Computed values

## cesium rubidium potassium chloride (CsRbK₄Cl₆) in No. 12
PET-OMat-S (machine-learned potential) results
average volume per atom: 35.2 Å³/atom

## ordered Zr₀.₅Ti₀.₅Se₂ in No. 10, -1% uniaxial strain along [010]
LDA results
average volume per atom: 21.4 Å³/atom
measured: unstrained Zr0.5Ti0.5Se2 (P2/m): volume 23.13 Å³/atom (diffraction)